Computed values

We ran PBEsol on SnNbPb₂O₆ [P4/mmm] and found that its average volume per atom is 13.5 Å^3/atom. We ran LDA on Hf₃ZrSi₄ [Pmm2] and found that its average volume per atom is 16.8 Å^3/atom. We ran CHGNet 0.3.0 (machine-learned potential) on TiHf₃N₄ [Pm3̄m] (-1.2% uniaxial strain along [111]) and found that its average volume per atom is 11.2 Å^3/atom. When Pb₃SnC₄ [P3m1] is calculated with PBEsol, the average volume per atom is 17.7 Å^3/atom. We ran SevenNet-0 (machine-learned potential) on RuHfSr₂O₆ [P4/mmm] (-2.4% biaxial strain in the (100) plane) and found that its average volume per atom is 13.1 Å^3/atom. When zirconium germanate (ZrGeO₄) [I4̄m2] is calculated with PBEsol+U, the average volume per atom is 12.7 Å^3/atom. Experiment gives ZrGeO4 (I41/a) a volume of 10.41 Å³/atom (diffraction). We ran MACE-MPA-0 (machine-learned potential) on AuPSn₂O₆ [Pmm2] and found that its average volume per atom is 13.5 Å^3/atom. We ran PBEsol on stannite CoCu₂SiS₄ (+0.8% biaxial strain in the (001) plane) and found that its average volume per atom is 16.9 Å^3/atom. When unstrained CoCu2SiS4 (I-42m) is measured, the volume is 17.87 Å³/atom (diffraction). We ran MACE-MPA-0 (machine-learned potential) on InMn₃C [Pm3̄m] and found that its average volume per atom is 12.7 Å^3/atom. We ran PBEsol on ZrHf₅CN₅ [Cm] (-1.6% uniaxial strain along [001]) and found that its average volume per atom is 11.5 Å^3/atom. When Co₈IrTa₂Ti [Cm] (-1% biaxial strain in the (001) plane) is calculated with PET-OMat-S (machine-learned potential), the average volume per atom is 12.1 Å^3/atom. We ran PBEsol on Hf₄Mg₃SnO₁₂ [Im3̄] and found that its average volume per atom is 11.8 Å^3/atom. We ran PET-MAD-S 1.6 (machine-learned potential) on GeSi₂O₆ [C2] and found that its average volume per atom is 13.0 Å^3/atom. When GeSiCSn [P3m1] is calculated with PET-OMat-S (machine-learned potential), the average volume per atom is 19.0 Å^3/atom. We ran rev-vdW-DF2 on GeSn₂C₃ [P3m1] and found that its average volume per atom is 14.8 Å^3/atom. When HfTiSr₂O₆ [Amm2] is calculated with MACE-MPA-0 (machine-learned potential), the average volume per atom is 13.4 Å^3/atom. We ran PBEsol on PtSe [Fm3̄m] and found that its average volume per atom is 17.7 Å^3/atom. When alpha-titanium(III) oxide is calculated with CHGNet 0.3.0 (machine-learned potential), the average volume per atom is 10.6 Å^3/atom. Measurements on it find a volume of 10.53 Å³/atom (diffraction). When MnFe2 [Cmmm] (+1% biaxial strain in the (001) plane) is calculated with PBE, the average volume per atom is 11.4 Å^3/atom. When PtPdGeSi [Pm] (+1.6% uniaxial strain along [100]) is calculated with PET-OMat-S (machine-learned potential), the average volume per atom is 16.1 Å^3/atom. When InGa3Sb4 [Pm] (-1.5% uniaxial strain along [001]) is calculated with PBE, the average volume per atom is 31.4 Å^3/atom. We ran PET-OMAD-S (machine-learned potential) on Si₃C₂Ge [I4̄m2] (-3% biaxial strain in the (001) plane) and found that its average volume per atom is 12.8 Å^3/atom. When TiRbOSe [Pmm2] is calculated with SevenNet-0 (machine-learned potential) (remark: doubtful: it relaxed to a cell whose proportions differ from the given one's by over 8%), the average volume per atom is 25.8 Å^3/atom. When Li₆CS [P6̄m2] (-1.5% biaxial strain in the (0001) plane) is calculated with PET-OMat-S (machine-learned potential), the average volume per atom is 11.9 Å^3/atom. When MgY2S4 [P-6m2] is calculated with LDA, the average volume per atom is 26.6 Å^3/atom. When CaSn [Cmcm] is calculated with WC, the average volume per atom is 29.6 Å^3/atom. When 2H-germanium carbide (started as wurtzite) is calculated with GFN1-xTB (tight binding), the average volume per atom is 12.4 Å^3/atom. We ran LDA on cubic rubidium hexabromostannate (at 1 GPa) and found that its average volume per atom is 29.8 Å^3/atom. We ran PET-OMat-S+D3(BJ) (machine-learned potential) on gamma-triphosphorus pentanitride (-1.2% biaxial strain in the (001) plane) and found that its average volume per atom is 9.0 Å^3/atom. Experimentally, unstrained P3N5 (Imm2) has a volume of 9.25 Å³/atom (diffraction). We ran PET-MAD-S 1.6+D3(BJ) (machine-learned potential) on nevskite (bismuth monoselenide) (-0.8% biaxial strain in the (0001) plane) and found that its average volume per atom is 29.9 Å^3/atom. In the lab, unstrained BiSe (Fm-3m) shows a volume of 26.87 Å³/atom (diffraction). We ran PBEsol on W₂VHfSi₄ [Pmm2] and found that its average volume per atom is 14.9 Å^3/atom. We ran PET-OMat-S (machine-learned potential) on PdCoSi₂ [P2₁] and found that its average volume per atom is 12.6 Å^3/atom.